Ni₄GeSi₃ [Pm, #6]
functional: PET-OMat-S (machine-learned potential)
cell volume per atom: 12.5 Å³/atom

SrPbNb₂O₆ [P4/mmm, #123], ε_biax = +3% in the (001) plane
functional: optB88-vdW
cell volume per atom: 14.1 Å³/atom

TaVCN [Pmm2]
functional: r2SCAN meta-GGA
cell volume per atom: 10.0 Å³/atom

CuAu-ordered Ga₂PAs [P4̄m2, #115], ε_biax = -1% in the (100) plane
functional: PET-OMAD-S (machine-learned potential)
cell volume per atom: 21.1 Å³/atom

Bi₂RuFeO₆ [R3, #146]
functional: MACE-MPA-0 (machine-learned potential)
cell volume per atom: 13.0 Å³/atom

Cs₂RbMn₂F₇ [I4/mmm, #139]
functional: PBE+U
cell volume per atom: 18.7 Å³/atom

Mg₂SnS₃ [Immm, #71]
functional: PBE+D3(BJ)
cell volume per atom: 20.1 Å³/atom

orthorhombic tridymite (SiO₂) [C222₁, #20], ε_biax = -1% in the (001) plane
functional: Tersoff (force field)
cell volume per atom: 15.5 Å³/atom
observed: unstrained SiO2 (C2221): volume = 15.08 Å³/atom (diffraction)